First-principles data

With PBE0, we obtain for MgZnSe2 in P3m1 (at 1.5 GPa) a theoretical bandgap of 3.46 eV.

Calculations on BeCu2SnTe4 in #82 (-2.4% [100] uniaxial strain, lateral dimensions fixed) with HSE06 yield a theoretical smallest direct gap of 1.077 eV, an energy relative to the unstrained structure of 3.787 meV/atom and a uniaxial tensile stress (negative in compression) of -1.880 GPa.

Calculations on LiAlC in #216 with PET-OMat-S (machine-learned potential) yield an average volume per atom of 9.9 A^3/atom.

Calculations on scheelite-type BaWO4 (I41/a starting geometry) with PBEsol yield a G_VRH of 25.12 GPa, an E_Hill of 66.54 GPa, an elastic constant C11 of 98.10 GPa, an elastic constant C12 of 59.65 GPa and an elastic constant C13 of 44.13 GPa.

Calculations on Na2ZrF6 in #189 with PBEsol yield a static dielectric constant ε_0 of 10.4.

Measurements on SnGe3Te4 (alloy, R3m) find a bulk modulus of 34 GPa (resonant ultrasound spectroscopy at room temperature). Calculations on SnGe3Te4 in #156 with rVV10 yield a B_0 of 21 GPa.

Calculations on BaSrO4 in #65 with PBEsol+D3 yield a m_h* (harmonic average over directions) of 2.608 mₑ.

Calculations on Mg3ZnO4 in P4/nmm (-2.25% biaxial strain in the (001) plane) with PET-OMAD-S (machine-learned potential) yield a lattice thermal conductivity at 300 K, averaged over x, y and z of 18.11 W m-1 K-1, a lattice thermal conductivity perpendicular to the c axis at 300 K of 21.42 W m-1 K-1, a c-axis component of the lattice thermal conductivity tensor at 300 K of 11.50 W m-1 K-1 and a lattice thermal conductivity (κ_xx + κ_yy + κ_zz)/3 at 300 K with one isotope per element of 19.04 W m-1 K-1.

With r2SCAN, we obtain for HfWS2Te2 in P3m1 an electronic density of states near the Fermi level (within about 0.2 eV) of 0.242 states/eV per atom.

Calculations on Cs3AuBr2 in #139 with WC yield an electron effective mass m* of 0.50 mₑ.

With RPA@r2SCAN, we obtain for AuAlSiSe4 in #82 a formation energy per atom of -0.57 eV atom⁻¹.

As measured, MgGeO3 (R-3) has a highest zone-centre phonon of 722 cm⁻¹ (powder, Raman and infrared spectroscopy). With PBEsol, we obtain for MgGeO3 in #12 (remark: without LO-TO splitting) a highest Γ-point phonon frequency of 825 cm^-1.

Calculations on CaMgO2 in #129 with HSE06 yield an average volume per atom of 12.7 A^3/atom.

With PBEsol, we obtain for La2Al3Ge in Pmm2 a formation energy per atom of -0.59 eV atom⁻¹.

With PBEsol, we obtain for AuTe2S in #8 (remark: without LO-TO splitting) a highest Γ-point phonon frequency of 241 cm^-1.

With MS-B86bl, we obtain for Mg5Ni in P4/mmm an average volume per atom of 20.1 A^3/atom.

Calculations on SrCu2O2 in #141 with PBEsol yield a G_VRH of 28.90 GPa, an E_Hill of 77.74 GPa, an elastic constant C11 of 111.5 GPa, an elastic constant C12 of 39.17 GPa, an elastic constant C13 of 76.15 GPa and an elastic constant C33 of 219.7 GPa.

In the lab, unstrained CuSiO3 (R-3) shows a volume of 15.50 Å³/atom (diffraction). With PET-OMat-S+D3(BJ) (machine-learned potential), we obtain for CuSiO3 in Pmma (+1.5% uniaxial strain along [010]) (remark: not the ground state) an average volume per atom of 11.7 A^3/atom.

Calculations on Cd4SeS3 in Amm2 with r2SCAN yield an average volume per atom of 27.5 A^3/atom.

With PBEsol, we obtain for TiRhAs in #216 a m_h* (harmonic average over directions) of 0.586 mₑ, a G_VRH of 61.23 GPa, an E_Hill of 164.1 GPa, an elastic constant C11 of 227.1 GPa and an elastic constant C12 of 143.4 GPa.

Calculations on MoB3 in #12 with HSE03+SOC yield an electronic density of states near the Fermi level (within about 0.2 eV) of 0.263 states/eV per atom.

Calculations on Fr2CdH4 in I4/mmm (on the lattice of Fr2MgH4) with PBEsol yield a lowest zone-centre optic mode frequency (negative when imaginary) of 48.74 cm^-1, an average ε_∞ of 5.432, a direction-averaged n(0) of 2.331 and a refractive index difference n_e − n_o of -0.234.

Calculations on Pb2Zn3S2Se3 in R3m with r2SCAN yield an electron effective mass m* of 0.77 mₑ.

In experiments on unstrained Li2O (Fm-3m), the band gap is 8.0 eV. With r2SCAN, we obtain for Li2O in #225 (under uniaxial strain of +2.4% in the [110] direction) a theoretical bandgap of 5.64 eV.